Computed values

Formula	Space group	Case	measured	Method	Remark	Result
ZnY6Ag	P-6m2	-	-	PW91	-	N(E) within ~0.2 eV of E$_F$ 1.242 states/eV per atom
TaVMoC$_2$	R3m	-	-	DFT (PBE)	-	N(E) within ~0.2 eV of E$_F$ 0.657 states/eV per atom; direction-averaged Drude plasma frequency 5.471 eV; ω$_p$ (basal plane) 5.214 eV; c-axis unscreened plasma energy 5.951 eV; orientation-averaged ρλ product 7.901 10⁻¹⁶ Ω m²; ρλ figure of merit for basal-plane transport 8.343 10⁻¹⁶ Ω m²
CaCu5-type LaCu$_5$	P6/mmm	-	-	revTPSS	-	N(E) within ~0.2 eV of E$_F$ 0.699 states/eV per atom
RuIr$_2$Co	C2/m	biaxial ε$_∥$ = +1.6%, (001) plane	-	WC	-	N(E) within ~0.2 eV of E$_F$ 1.187 states/eV per atom; average Fermi velocity 4.094 10⁵ m/s; spin polarisation in the vicinity of the Fermi level -10.44 %; maximum local spin moment 1.273 Bohr magnetons
LaLuNi2O6	Imm2	spins alternating (110) planes	-	DFT (PBE)	-	N(E) within ~0.2 eV of E$_F$ 0.412 states/eV per atom; maximum local spin moment 0.000 Bohr magnetons; ΔE relative to the ferromagnetic (FM) start 55.58 meV per Ni atom
famatinite (Cu$_3$SbS$_4$)	-	biaxial ε$_∥$ = -1%, (001) plane	-	DFT (r2SCAN)	-	N(E) within ~0.2 eV of E$_F$ 0.132 states/eV per atom; strain energy E$_s$ 1.047 meV per atom; mean in-plane stress (negative in compression) -0.832 GPa
zinc-blende Sn$_{0.5}$Ge$_{0.5}$	-	-	-	PBEsol+SOC	doubtful	N(E) within ~0.2 eV of E$_F$ 0.049 states/eV per atom
B1 germanium carbide	-	-	-	revTPSS	-	N(E) within ~0.2 eV of E$_F$ 0.416 states/eV per atom; average Fermi velocity 7.011 10⁵ m/s
BC8 germanium	-	-	Ge (Fd-3m): shear modulus = 54.6 GPa, Young's modulus = 132 GPa, Poisson's ratio = 0.207 (isotropic average of measured elastic constants); Ge (diamond, Fd-3m): Knoop hardness = 780 kgf/mm² (300 K)	GFN1-xTB (tight binding)	-	N(E) within ~0.2 eV of E$_F$ 0.175 states/eV per atom; shear modulus (VRH average) 33.42 GPa; E$_{Hill}$ 85.20 GPa; ΔE vs. the cubic diamond phase 136.2 meV per atom; isotropic Poisson ratio (VRH) 0.275; Vickers hardness predicted by an empirical model 5.047 GPa
γ-molybdenum monocarbide	-	fixed MoN cell	-	LAK	-	N(E) within ~0.2 eV of E$_F$ 0.173 states/eV per atom; average Fermi velocity 6.062 10⁵ m/s
AlCu	P4/mmm	fixed CuNi cell	-	DFT (r2SCAN)	-	N(E) within ~0.2 eV of E$_F$ 0.300 states/eV per atom
Ge$_2$In$_2$STe$_4$	Cm	-	-	DFT (PBEsol)	-	N(E) within ~0.2 eV of E$_F$ 0.297 states/eV per atom
germanium(IV) selenide (GeSe$_2$)	P6$_3$/mmc	-	-	DFT-LDA	-	N(E) within ~0.2 eV of E$_F$ 0.527 states/eV per atom
ZnSnS$_2$	P4mm	fixed CdSnS$_2$ cell	-	rev-vdW-DF2	-	N(E) within ~0.2 eV of E$_F$ 0.248 states/eV per atom; average Fermi velocity 3.876 10⁵ m/s
Pt	Fm-3m	-	shear modulus = 64 GPa (approximate, sample dependent), Young's modulus = 170 GPa (fcc, 293 K), C44 = 77 GPa (fcc), transverse speed of sound = 1.67 km/s (polycrystal, 293 K)	DFT (PBEsol)	-	N(E) within ~0.2 eV of E$_F$ 1.791 states/eV per atom; average Fermi velocity 4.367 10⁵ m/s; shear modulus (VRH average) 66.02 GPa; E$_{Hill}$ 184.1 GPa; elastic stiffness c44 78.12 GPa; transverse elastic wave velocity in the polycrystal 1.750 km s⁻¹
HfNiGe2Si2	C2	-	-	DFT (PBE)	-	N(E) within ~0.2 eV of E$_F$ 0.546 states/eV per atom